Computed values

Zr2PbGeS6Se2 (Cm, No. 8), (100) biaxial strain, ε = -0.5% | rVV10 | lowest zone-centre optic mode frequency (negative when imaginary) 25.91 1/cm
Ba2SrAs2 (barium strontium arsenide) (P-3m1, No. 164) | DFT-LDA | conduction-band effective mass 0.42 m₀
PtSnSeS2 (C2/m) | r²SCAN+rVV10 | ⟨d⟩ from the Pt site to its 4 NNs 2.396 Å
CeAu2Mg (Fm-3m) | DFT (PBEsol) | D_calc 10.93 g/cm^3 | ⟨dNN⟩ 3.020 Å | length of lattice vector a 6.975 Å | ⟨d⟩ from the Mg site to its 8 NNs 3.020 Å
ordered Cs0.25K0.75H (I4/mmm, No. 139), +2.4% biaxial strain in (001), no Poisson relaxation | DFT (PBEsol) | ΔE vs. the undeformed cell 2.743 meV atom⁻¹ | average of the two in-plane principal stresses (tension taken as positive) 0.698 GPa
Ti-Mo-Pd compound TiMoPd (P4/nmm, No. 129), same cell size and shape as VMoPd | DFT (r2SCAN) (remark: without LO-TO splitting) | ω_max(Γ) 308 1/cm
cubic zinc peroxide, +1% biaxial strain in (110), no Poisson relaxation | r²SCAN+D4 | static k value 10.2
Ag-Sn compound Ag5Sn (R32, No. 155) | hybrid DFT (HSE06) | V/N 18.6 Å³ per atom
Ru-Pt compound Ru2Pt (I4/mmm, No. 139) | r²SCAN+rVV10 | density of states N(E) averaged over approximately EF ± 0.2 eV 0.841 states/eV per atom | mean Fermi velocity ⟨vF⟩ 5.670 10⁵ m/s | Drude plasma energy ħω_p averaged over directions 7.870 eV | Drude plasma frequency for light polarized in the basal plane 8.661 eV | intraband plasma frequency ωp (E ∥ c) 5.984 eV | orientation-averaged ρλ product 5.402 10⁻¹⁶ Ω m²
Mg-La-Y compound Mg4LaY (F-43m, No. 216) | hybrid DFT (HSE06) | density of states N(E) averaged over approximately EF ± 0.2 eV 0.778 states/eV per atom
Hf-Ni-Au compound HfNi4Au (F-43m, No. 216) | DFT (PBEsol) (remark: without LO-TO splitting) | ω_max(Γ) 384 1/cm
ScAsS3 (R3c, No. 161) | DFT-LDA | V/N 21.2 Å³ per atom
In2SbTe (P4/mmm, No. 123) | DFT-LDA | density of states N(E) averaged over approximately EF ± 0.2 eV 0.339 states/eV per atom | mean Fermi velocity ⟨vF⟩ 9.913 10⁵ m/s
MgPbCdSnTe4 (P2/m) | optB88-vdW | calculated band gap 0.00 eV
Ru-Cu-Al compound RuCu2Al (Pmmm, No. 47) | PET-OMAD-S (machine-learned potential) | incompressibility 175 GPa
InGa2AlSb4 (indium gallium aluminum antimonide) (C2/m, No. 12) | optB88-vdW (remark: doubtful: it includes the strain energy of another functional's geometry) | enthalpy of formation 0.06 eV/atom
Sc2ZrGaC (scandium zirconium gallium carbide) (P4/mmm, No. 123) | DFT-LDA | enthalpy of formation -0.70 eV/atom
SnPb3C2Ge2 (Pmm2, No. 25), (001) biaxial strain, ε = -0.8% | DFT (PBEsol) | density of states N(E) averaged over approximately EF ± 0.2 eV 0.291 states/eV per atom | ΔE vs. the undeformed cell 0.901 meV atom⁻¹ | average of the two in-plane principal stresses (tension taken as positive) -0.655 GPa
Ti-Cu-Al compound Ti3Cu2Al (P4/mmm, No. 123) | DFT (PBEsol) (remark: without LO-TO splitting) | ω_max(Γ) 323 1/cm
Lu-Ag-Al compound LuAg2Al (Fm-3m, No. 225) | hybrid DFT (HSE06) | density of states N(E) averaged over approximately EF ± 0.2 eV 0.293 states/eV per atom | mean Fermi velocity ⟨vF⟩ 8.331 10⁵ m/s
Ba2NaAuO4 (barium sodium gold oxide) (P4/mmm, No. 123) | DFT (PBEsol) | D_calc 7.080 g/cm^3 | ⟨dNN⟩ 2.238 Å | length of lattice vector a 6.012 Å | c lattice constant 3.625 Å | ⟨d⟩ from the Na site to its 2 NNs 2.237 Å
SrMgCu2Si2 (strontium magnesium copper silicide) (P-3m1, No. 164) | hybrid DFT (HSE06) | enthalpy of formation -0.26 eV/atom
nickel disulfide (Pnnm, No. 58) | DFT (r2SCAN) (remark: without LO-TO splitting) | ω_max(Γ) 440 1/cm; vs measured: NiS2 (Pa-3): highest zone-centre phonon 490 cm⁻¹ (Raman)
Ta2Nb4C3 (P3m1) | DFT (PBEsol) | density of states N(E) averaged over approximately EF ± 0.2 eV 0.337 states/eV per atom | modulus of rigidity (Hill average) 105.0 GPa | Young's modulus E in the Hill approximation 275.9 GPa | elastic tensor component C11 452.8 GPa | elastic tensor component C12 156.1 GPa | elastic tensor component C13 133.9 GPa
MgAg2SnTe4 (magnesium silver tin telluride) (I-4, No. 82), under uniaxial strain of +2.4% in the [100] direction | WC | lowest zone-centre optic mode frequency (negative when imaginary) 22.40 1/cm
Zn2PBr (I-42d), -1.5% uniaxial strain along [001] | DFT (r2SCAN) | length of lattice vector a 5.742 Å | c lattice constant 11.34 Å | D_calc 4.295 g/cm^3 | ⟨dNN⟩ 2.384 Å | distance from phosphorus to the closest atom in its first coordination shell 2.271 Å | maximum first-shell bond length around phosphorus 2.271 Å
NaCl-type strontium telluride | hybrid DFT (HSE06) (remark: doubtful: it includes the strain energy of another functional's geometry) | enthalpy of formation -1.95 eV/atom
CsRbLi2BrCl3 (Cm) | DFT (r2SCAN) | enthalpy of formation -2.11 eV/atom
KLiSe (potassium lithium selenide) (P4/nmm, No. 129) | DFT (PBEsol) (remark: without LO-TO splitting) | ω_max(Γ) 375 1/cm
Cu3AsTe2Se2 (C2, No. 5), under uniaxial strain of +2% in the [001] direction | HSEsol+SOC | V/N 23.3 Å³ per atom
Al2Ga2GeSb2Te (C2, No. 5) | DFT (PBEsol) | calculated band gap 0.62 eV
NiCuTe (nickel copper telluride) (F-43m, No. 216) | r²SCAN+rVV10 | density of states N(E) averaged over approximately EF ± 0.2 eV 0.500 states/eV per atom | mean Fermi velocity ⟨vF⟩ 6.212 10⁵ m/s | Drude plasma energy ħω_p averaged over directions 5.736 eV | orientation-averaged ρλ product 9.709 10⁻¹⁶ Ω m²